CsEuP4O12 (P21/c): calculated and measured properties

Volume. Calculations give 13.99 Å³/atom with r2SCAN meta-GGA. Experiment gives 13.85 Å³/atom (293 K, diffraction).